Computed values

HgSnSeTe (Pm), In_Hg center (next to 1 Se and 5 Te), -1.6% biaxial strain in the (100) plane ({100} in the parent tetragonal cell), 1/8 doping / rVV10 / N(E) within ~0.4 eV of EF 0.348 states/eV per atom
Al2Tl2AuCo (R-3m), (11-20) facet, 6.3 Å slab / PBEsol (remark: doubtful: it includes the strain energy of another functional's geometry) / surface energy γ 1.10 J/m2
GeC, ultrathin sheet / PBE+D3(BJ) / average in-plane Young's modulus of the sheet 141.8 N/m
GaInSc2O6 (R3), V_Sc× center (site 1 of 2), calculated in a cell of 40 atoms / r2SCAN / calculated widest gap in the density of states around EF 3.069 eV / calculated electronic gap between occupied and empty levels 0.354 eV
MoWSe3Te (P3m1), Te_Se× center (site 2 of 3), calculated in a cell of 24 atoms / PBE+D3(BJ) / mean radial displacement of the defect's first coordination shell (positive outward) 0.045 Å / max. displacement of host atoms 0.046 Å
Si4GeSn3 (R3m), Al_Si center (site 3 of 4), with 6.25% aluminum / PBEsol / N(E) within ~0.4 eV of EF 0.114 states/eV per atom
Bi2Sb2SeS3Te2, V_Te× center (next to 2 Bi and 4 Sb) in a sheet, calculated in a cell of 20 atoms / WC / calculated electronic gap between occupied and empty levels 0.000 eV
bcc Ta / rSCAN / calculated Eg 0.00 eV [measured: band gap 0 eV (a metal, no gap)]
Cd2YSi2 (P-3m1) / PBEsol / cell parameter a 4.311 Å / c-axis lattice parameter 6.717 Å / mass per unit volume 5.681 g/cc / average nearest-neighbor distance ⟨dNN⟩ 2.682 Å / mean interatomic distance between cadmium and its 7 nearest neighbouring atoms 2.885 Å
SiO2 (R32), Al_Si center, site fraction 1/9 / PBE / cell spin magnetic moment 1.001 μ_B / largest atomic spin magnetic moment 0.158 μ_B
Ge2SSe (P2_1/m) / HSE06@PBE / calculated Eg 1.42 eV [measured: Ge2SSe (alloy, Pnma): band gap 1.28 eV (optical absorption)]
MnP-type PdGe (Pnma), (010) surface, 3.6 Å film / revPBE (remark: doubtful: it includes the strain energy of another functional's geometry) / surface energy γ 0.81 J/m2